First-principles data

* monoclinic ordered Al0.25In0.75P (No. 8): HSE06@PBE computed minimum direct band gap 1.871 eV; vs experimental value: Al0.25In0.75P (alloy, P63mc): band gap 2.05 eV (nanostructure, 300 K, cathodoluminescence)
* Ba3Zr2SnO9 (P4/mmm), at 3 GPa: DFT (PBEsol) computed minimum direct band gap 3.133 eV
* rhombohedral indium gallium aluminum phosphide In2GaAl2P5 (No. 160), +1.2% uniaxial strain along [1-100]: hybrid DFT (HSE06) computed minimum direct band gap 1.922 eV
* 2H-AgGaO2 (P63/mmc), -2.4% biaxial strain in the (0001) plane: HSE06@PBE computed minimum direct band gap 3.178 eV; vs experimental value: unstrained AgGaO2 (Pna21): band gap 2.19 eV (powder)
* NaBiS2 (I41/amd): PBE+D3 computed minimum direct band gap 0.873 eV; vs experimental value: NaBiS2 (alloy, Fm-3m): band gap 1.4 eV (nanostructure, optical absorption)
* hexagonal GeO2 (No. 180), on the lattice of TiO2: DFT (PBEsol) computed minimum direct band gap 1.490 eV; vs experimental value: unstrained GeO2 (rutile, P42/mnm): band gap 4.6 eV
* hexagonal ordered Sn0.5Si0.5O2 (No. 187), on the lattice of GeSiO4: DFT (PBE) computed minimum direct band gap 4.093 eV
* cristobalite-type BAsO4 (I-4), +2% uniaxial strain along [110]: DFT (r2SCAN) computed minimum direct band gap 5.312 eV
* MoSSe, sheet, -3% biaxial strain in its plane: DFT (r2SCAN) computed minimum direct band gap 1.771 eV
* CsGeBrCl2 (P4/mmm), on the lattice of CsSnBrCl2: DFT (r2SCAN) computed minimum direct band gap 1.288 eV
* cubic HfSrO3, -1.6% uniaxial strain along [110]: HSE06@PBE computed minimum direct band gap 5.707 eV; vs experimental value: HfSrO3 (Pnma): band gap 6.1 eV (film, spectroscopic ellipsometry)
* orthorhombic calcium indium oxide Ca2In2O5 (No. 46), +1% biaxial strain in the (001) plane, other dimensions held: DFT (r2SCAN) computed minimum direct band gap 1.356 eV
* trigonal ordered Na0.5Li2.5P (No. 156): AM05 computed minimum direct band gap 1.625 eV
* orthorhombic FeTeSe (No. 31), +2% biaxial strain in the (001) plane: DFT (PBE) computed minimum direct band gap 0.593 eV
* monoclinic BiSbAs2O8 (No. 6): HSE06@PBE computed minimum direct band gap 4.397 eV
* tetragonal yttrium scandium nitride YScN2 (No. 123): PW91 (remark: doubtful: the gap is so narrow that the bands may be crossed or inverted) computed minimum direct band gap 0.095 eV
* monoclinic magnesium aluminum nitride Mg3Al2N4 (No. 15), +1% biaxial strain in the (100) plane: HSE06@PBE computed minimum direct band gap 3.808 eV
* monoclinic Te2As2S (No. 12), +1.2% biaxial strain in the (100) plane: DFT-LDA (remark: doubtful: the gap is so narrow that the bands may be crossed or inverted) computed minimum direct band gap 0.254 eV
* orthorhombic ordered Ga0.4Al0.6Sb (No. 44), -0.75% biaxial strain in the (100) plane: DFT-LDA computed minimum direct band gap 0.713 eV
* tetragonal potassium lanthanum titanium oxide KLaTi2O6 (No. 121), on the lattice of KLaZr2O6: SCAN computed minimum direct band gap 1.962 eV
* hexagonal magnesium zinc oxide Mg5ZnO6 (No. 187): HSE06@PBE computed minimum direct band gap 4.583 eV
* trigonal ordered In0.5Ga0.5P (No. 156), +3% uniaxial strain along [11-20], other dimensions held: HSE06@PBE computed minimum direct band gap 1.211 eV; vs experimental value: unstrained In0.5Ga0.5P (alloy, F-43m): band gap 1.9 eV (298 K, direct, random alloy (disordered Ga/In))
* hexagonal Zn2Cs2Cl3Br3 (No. 187), -1.2% biaxial strain in the (10-10) plane: PBE0@PBE computed minimum direct band gap 5.519 eV
* Sn3ZrSe8 (P-3m1): HSEsol computed minimum direct band gap 1.326 eV
* tetragonal barium strontium titanium oxide BaSrTi2O6 (No. 123), at 3 GPa: DFT (PBE) computed minimum direct band gap 2.032 eV; vs experimental value: BaSrTi2O6 (alloy, Pm-3m): smallest direct gap 3.96 eV (film, optical transmittance)
* trigonal gallium aluminum nitride Ga5AlN6 (No. 156), -1% uniaxial strain along [11-20]: DFT (PBE) computed minimum direct band gap 2.260 eV
* Sc2YAlO6 (P-6m2), at 16 GPa: hybrid DFT (HSE06) computed minimum direct band gap 5.301 eV
* rhombohedral B2NP (No. 160): B3LYP computed minimum direct band gap 2.975 eV
* Mg2ZnHgSTe3 (Pmm2), -0.5% biaxial strain in the (001) plane: DFT (r2SCAN) computed minimum direct band gap 1.092 eV
* OsAl2 (I4/mmm), +1.6% biaxial strain in the (001) plane: DFT (PBE) computed minimum direct band gap 1.090 eV
* γ-GeTe (Pnma): TPSS computed minimum direct band gap 0.578 eV
* cubic potassium tantalum oxide KTaO3 (No. 221), +1% biaxial strain in the (001) plane: GW (G0W0@PBE) computed minimum direct band gap 3.781 eV; vs experimental value: unstrained KTaO3 (Pm-3m): smallest direct gap 4.35 eV (single crystal, spectroscopic ellipsometry)